rVV10 gives monoclinic HfS₃SeTa [#6] a volume of 22 Å³ per atom.

PBEsol gives Li5CuSb2S8 [P1] a volume of 21 Å³ per atom.

r²SCAN gives cubic Pb₇Pt₃ [#229] a volume of 26 Å³ per atom.

LDA predicts that α-GeS has a volume of 19 Å³ per atom. Measurements on GeS (Pnma) find a volume of 20.48 Å³/atom (diffraction).

MACE-MPA-0 (machine-learned potential) gives cubic SScZr₃ [#221] a volume of 24 Å³ per atom.

r²SCAN gives triclinic Ga₄SeTe₅ [#1] a volume of 31 Å³ per atom.

PBEsol gives orthorhombic Fe₆Ga₄Ge₃Si₅ [#38] a volume of 13 Å³ per atom.

r²SCAN predicts that cubic CoGaHfNi [#216] has a volume of 14 Å³ per atom.

HSE06 predicts that orthorhombic AlNZr₃ [#63] has a volume of 17 Å³ per atom.

r²SCAN predicts that tetragonal CdHgSe₄Zn₂ [#121] has a volume of 26 Å³ per atom.

PBEsol gives monoclinic BrClCs₂O₆U₂ [#6] a volume of 23 Å³ per atom.

EAM (force field) gives Ni5Cu4 [I4/mmm] a volume of 11 Å³ per atom.

PET-MAD-S 1.6 (machine-learned potential) gives orthorhombic NbTaVW₉ [#44] a volume of 16 Å³ per atom.

HSE06 predicts that NaCa2NTe [C2/m] has a volume of 22 Å³ per atom.

PET-OMAD-S (machine-learned potential) predicts that Hg3Zn2Te5 [Imm2] has a volume of 32 Å³ per atom.

r²SCAN predicts that orthorhombic HfPd₂Si₂W [#31] has a volume of 15 Å³ per atom.

r2SCAN+D3(BJ) predicts that monoclinic S₄Se₆Sn₃Ti₂ [#8] has a volume of 24 Å³ per atom.

PET-OMAD-S (machine-learned potential) predicts that tetragonal AgCuHgS₄Si [#82] has a volume of 20 Å³ per atom.

SCAN+rVV10 gives monoclinic SSeSn₄Te₂ [#6] a volume of 29 Å³ per atom.

r²SCAN predicts that rhombohedral F₆SrTi [#166] has a volume of 13 Å³ per atom.

PET-OMat-S (machine-learned potential) gives tetragonal AuFePt₂ [#123] a volume of 15 Å³ per atom.

PBEsol gives orthorhombic perovskite CaO₃Zr a volume of 13 Å³ per atom. In the lab, it shows a volume of 12.87 Å³/atom (diffraction).

r2SCAN+D3(BJ) predicts that tetragonal Cd₄Mg₄S₄SeTe₃ [#139] has a volume of 22 Å³ per atom.

PBEsol predicts that monoclinic LaLuSi₈Y₆ [#8] has a volume of 21 Å³ per atom.

HSE06 predicts that Cd3Zn2TeSe4 [Cm] has a volume of 28 Å³ per atom.

EAM (force field) predicts that tetragonal AgCu [#123] has a volume of 15 Å³ per atom.

r2SCAN+SOC predicts that rhombohedral FrLuS₂ [#166] has a volume of 29 Å³ per atom.

rev-vdW-DF2 gives tetragonal AlBi₂In₂P [#119] a volume of 33 Å³ per atom.

EAM (force field) gives Pt9Ag2Au4 [P-1] a volume of 16 Å³ per atom.

r²SCAN gives cubic Au₃S₄Ta [#215] a volume of 26 Å³ per atom.

MACE-MPA-0 (machine-learned potential) predicts that hexagonal OZr has a volume of 13 Å³ per atom. In experiments on OZr (Fm-3m), the volume is 12.33 Å³/atom (diffraction).

MACE-MPA-0 (machine-learned potential) gives orthorhombic AsIn₆Sb₅ [#38] (remark: doubtful: it relaxed to a cell whose proportions differ from the given one's by over 8%) a volume of 29 Å³ per atom.